| Crystal | Space group | System | Theory | Remark | Result | observed |
|---|---|---|---|---|---|---|
| ordered Sn0.5Ge0.5S1.5Se0.5 | P1, no. 1 | - | DFT (r2SCAN) | - | mean distance from Ge to its 4 nearest neighbours 2.257 Å | - |
| cadmium antimonide(010) surface | Pbca, no. 61 | 12.4 Å film | DFT (r2SCAN) | - | ionization potential 4.62 eV | - |
| Al5Cu3Ru2(110) surface | C2/m, no. 12 | 4.0 Å film | DFT (r2SCAN) | doubtful: it includes the strain energy of another functional's geometry | surface energy 1.94 J/m² | - |
| tetragonal scheelite bismuth vanadate(001) surface | - | 8.7 Å film | HSE03 | - | calculated band gap 2.87 eV | - |
| Na8Ti3SnO12 | C2 | - | r2SCAN+D3(BJ) | doubtful: it includes the strain energy of another functional's geometry | energy of mixing from Na2TiO3 and Na2SnO3 in the C2/c structure 14.66 meV/atom | - |
| In5As4Sb | R3m | (11-20) surface, 4.4 Å film | DFT (LDA) | doubtful: it includes the strain energy of another functional's geometry | surface energy 0.50 J/m² | - |
| rock-salt ScC | Fm-3m | (001) surface, 4.6 Å film | rVV10 | - | work function 4.69 eV | - |
| Si4GeC3 | P-43m, no. 215 | - | MACE-MPA-0 (machine-learned potential) | - | volume 12.8 Å³ per atom | - |
| Ga3In3PAs5 | P3m1, no. 156 | substitutional C impurity at the As site (site 2 of 5), 6.67% C | DFT-PBE | - | lattice constant a 4.128 Å; lattice constant c 20.54 Å; mean distance from the doped site to its 4 nearest neighbours 2.171 Å; change in volume per atom -3.512 % | - |
| Sn2TlCuP4 | C2, no. 5 | - | PET-OMat-S (machine-learned potential) | - | volume 24.5 Å³ per atom | - |
| AlCuCo(110) surface | F-43m, no. 216 | 3.9 Å film | DFT-PBE | doubtful: it includes the strain energy of another functional's geometry | surface energy 1.31 J/m² | - |
| rock-salt cadmium sulfide | Fm-3m, no. 225 | neutral interstitial Li, 32-atom cell | BLYP | doubtful | net spin moment of the cell 0.017 μB; largest spin moment on one atom 0.001 μB | - |
| B2 rubidium bromide(110) surface | - | 8.6 Å film | hybrid DFT (HSE06) | - | calculated smallest direct gap 4.647 eV | bulk RbBr (NaCl structure, Fm-3m): band gap = 7.2 eV |
| willemite-II Si3N4 | I-43d | Al substituting for Si, 1 in 12 | HSE03 | - | calculated widest gap near the Fermi level 4.921 eV; calculated gap between filled and empty levels 0.000 eV; net spin moment of the cell 1 μB; largest spin moment on one atom 0.076 μB | undoped Si3N4 (amorphous): band gap = 5.0 eV (approximate value) |
| TaScC2 | P6_3/mmc, no. 194 | neutral antisite Ta on the Sc sublattice, 32-atom cell, from the pure elements | DFT-PBEsol | - | defect formation energy -0.50 eV | - |
| ordered Mg0.5Zn0.5O(11-20) surface | P3m1, no. 156 | 9.8 Å film | DFT-PBEsol | - | surface energy 1.23 J/m² | - |
| LaHg2 | P6/mmm | (11-20) surface, 12.5 Å film | WC | - | work function 3.90 eV | - |
| chalcopyrite SnBeP2(110) surface | - | 3.8 Å film | SevenNet-0 (machine-learned potential) | - | surface energy 0.63 J/m² | - |
| zinc-blende Si0.5Ge0.5(110) surface | - | 9.8 Å film, hydrogen-capped | WC | - | electron affinity 3.32 eV | - |
| rock-salt LuBi | Fm-3m | - | WC | - | density of states within about 0.2 eV of the Fermi level 0.151 states/eV per atom; mean Fermi velocity 7.851 10⁵ m/s | - |
| 2H-zinc sulfide(10-10) surface | - | 9.8 Å film | PET-OMAD-S+D3(BJ) (machine-learned potential) | - | surface energy 0.74 J/m² | - |
| InAlGa2P4 | Cm | (010) surface, 9.9 Å film | DFT-PBEsol | - | ionization potential 5.48 eV | - |
| Sn2F3I(110) surface | Cmcm, no. 63 | 12.2 Å film | DFT-PBE | doubtful: it includes the strain energy of another functional's geometry | surface energy 0.08 J/m² | - |
| ferrite (iron) | - | - | DFT (r2SCAN) | - | net moment 2.64 μB per atom | saturation moment per atom = 2.2 μB (bcc) |
| Li2ReCl6 | R-3 | sheet, 1 layer | DFT (LDA) | - | net moment 0.33 μB per atom | - |
| titanium monosilicide | - | (100) film, about 7 Å thick, with Ta for the outermost Ti | DFT-PBE | - | density of states within about 0.2 eV of the Fermi level 0.685 states/eV per atom | - |
| anatase hafnium oxide(110) surface | I4_1/amd, no. 141 | 7.1 Å film | DFT (LDA) | doubtful: it includes the strain energy of another functional's geometry | surface energy 2.03 J/m² | - |
| Ti4C3N | Pm-3m, no. 221 | - | DFT (LDA) | - | volume 9.5 Å³ per atom | - |
| HgCd3RbAs3 | Pmm2, no. 25 | - | MACE-MPA-0 (machine-learned potential) | - | elastic Debye temperature 126.7 K | - |
| hafnium silicate(001) surface | P2_1/c, no. 14 | 7.5 Å film | DFT-PBEsol | - | electron affinity 2.60 eV | - |
| ordered Hf0.75Ti0.25N | Pmm2, no. 25 | - | DFT (r2SCAN) | - | density of states within about 0.4 eV of the Fermi level 0.271 states/eV per atom | - |
| LiC6 | P6/mmm, no. 191 | substitutional Ni impurity at the Li site, under -3% of biaxial strain in the (0001) plane, 1 in 6 | DFT-PBEsol | - | lattice constant a 4.180 Å; lattice constant c 3.809 Å; mean distance from the doped site to its 12 nearest neighbours 2.443 Å; change in volume per atom 3.507 % | - |